Calculated properties

[DFT-r2SCAN] α-GeTe (remark: without LO-TO splitting): highest zone-center phonon frequency = 156 cm⁻¹ [experiment: highest zone-centre phonon 122 cm⁻¹ (rhombohedral, A1 mode, Raman)]
[SCAN] Sc4Se3S in No. 221: density of states within about 0.4 eV of the Fermi level = 0.533 states/eV per atom
[DFT-PBEsol] zinc-blende ZnTe: volume = 27.9 Å³ per atom [experiment: volume 28.08 Å³/atom (diffraction)]
[DFT-PBEsol] BAlSb2 in No. 160: calculated band gap = 0.00 eV
[DFT-PBEsol] GaBP2 in No. 160, +1.5% [11-20] uniaxial strain: longitudinal speed of sound in a polycrystal = 7.540 km/s, transverse speed of sound in a polycrystal = 4.593 km/s, elastic Debye temperature = 602.5 K
[DFT-PBEsol] antifluorite Na2S in No. 225: lowest optical phonon at the zone centre (negative if imaginary) = 186.2 cm⁻¹, mean electronic relative permittivity = 3.553, mean lattice thermal conductivity at 300 K = 5.910 W/(m K), mean lattice thermal conductivity at 300 K with a single isotope of each element = 5.927 W/(m K), long-wavelength refractive index (mean over directions) = 1.885, birefringence (extraordinary less ordinary index) = 0.000
[PET-OMAD-S (machine-learned potential)] 2H-CuYO2: volume = 15.0 Å³ per atom
[PET-MAD-S 1.6 (machine-learned potential)] TiWAl2 in No. 123: shear modulus (Hill average) = 68.59 GPa, Young's modulus (Hill average) = 178.1 GPa, elastic constant C11 = 293.2 GPa, elastic constant C12 = 51.26 GPa, elastic constant C13 = 108.2 GPa, elastic constant C33 = 205.4 GPa
[Buckingham (force field)] anatase TiO2, at p = 1.5 GPa: volume = 11.2 Å³ per atom [experiment: TiO2 (I41/amd) at ambient pressure: volume 11.37 Å³/atom (298 K, diffraction)]
[DFT-PBEsol] Al4PN3 in R3m: elastic Debye temperature = 671.1 K
[DFT-PBEsol] Cu2Al3 in P-3m1, +2% biaxial strain in the (0001) plane: strain normal to the (0001) plane = -0.774 %
[PET-MAD-S 1.6 (machine-learned potential)] fluorite-type SrCl2 in Fm-3m, -1% biaxial strain in the (110) plane: volume = 28.2 Å³ per atom [experiment: unstrained SrCl2 (Fm-3m): volume 28.23 Å³/atom (diffraction)]
[DFT-r2SCAN] OsSe2 in No. 136: density = 9.431 g/cm³, mean distance to the nearest neighbour = 2.448 Å, lattice constant a = 5.623 Å, lattice constant c = 3.878 Å, mean distance from the Se site to its 3 nearest neighbours = 2.462 Å
[DFT-PBE] Sc4SeN3 in No. 221 (remark: doubtful: the cell and its end members may not have kept one structure): energy of mixing from ScSe and ScN in the Fm-3m structure = 428.7 meV/atom
[PBE0] rock-salt PbTe, biaxially strained by +2.25% in the (001) plane, cell otherwise fixed: calculated band gap = 1.68 eV [experiment: unstrained PbTe (rock salt, Fm-3m): band gap 0.19 eV (4 K, earlier experiment)]
[DFT-PBEsol] BPSe4 in No. 82: bulk modulus = 30 GPa